Simulation summary

orthorhombic WVO4 (space group Cmmm, #65); GGA-PBE; total magnetic moment per atom: 0.36 μB/atom
tetragonal nickel (space group I4/mmm, #139); GGA-PBE; maximum site-projected spin moment: 0.132 μ_B; vs experiment: Ni (Fm-3m): ordered moment 0.6 μB (for Ni, reduced to saturation at 0 K)